compound & space group & case & functional & result & observed \\
\hline
orthorhombic KCO2H & Cmcm, no. 63 & +1% (100) biaxial strain & DFT-PBEsol & effective mass of electrons 1.92 m0 & - \\
BaAu5 & P6/mmm & - & DFT-r2SCAN & atomic volume 22.3 Å³/atom & volume = 21.23 Å³/atom (diffraction) \\
rhombohedral magnesium zirconate & R-3c, no. 167 & - & MACE-MPA-0 (machine-learned potential) & ΔH_f -3.12 eV per atom & - \\
Nb2TaV2Al & C2/m & - & PET-MAD-S 1.6 (machine-learned potential) & atomic volume 16.5 Å³/atom & - \\